## Tl2ZrCl4IBr (Cm)
r2SCAN results
atomic volume: 32.2 Å3/atom

## WPt₂Ni₂ (C2/m)
r2SCAN results
atomic volume: 13.4 Å3/atom

## platinum digermanide (PtGe₂) (Fm3̄m)
r2SCAN results
atomic volume: 18.1 Å3/atom
measured: PtGe2 (Pnnm): volume 17.39 Å³/atom (diffraction)

## barium orthovanadate (Ba₃V₂O₈) (R3̄m), at 12 GPa
PBEsol results
atomic volume: 13.8 Å3/atom
measured: Ba3V2O8 (R-3m) at ambient pressure: volume 15.70 Å³/atom (diffraction)

## α-ThSi2-type lanthanum digermanide
r2SCAN results
atomic volume: 24.1 Å3/atom

## lithium indium ditelluride (LiInTe₂) (P3m1)
PBEsol results
atomic volume: 29.1 Å3/atom

## Ag2ScInS4 (I-4)
WC results
atomic volume: 23.7 Å3/atom

## ordered InTe₀.₅S₀.₅ (Pmn2₁), uniaxial strain ε = +1% along [001]
PBEsol results
remark: doubtful: it relaxed to a cell whose proportions differ from the given one's by over 8%
atomic volume: 27.4 Å3/atom

## ordered Hf₀.₅Zr₀.₅V₅ (C2/m)
PBEsol results
atomic volume: 14.4 Å3/atom

## Ge₄SSe₂Te (C2/m)
PBEsol results
atomic volume: 21.9 Å3/atom

## Ti₂Cu (P2₁/m)
PBEsol results
atomic volume: 14.7 Å3/atom

## Hg₃SSe₂ (P31m)
Stillinger-Weber (force field) results
atomic volume: 27.1 Å3/atom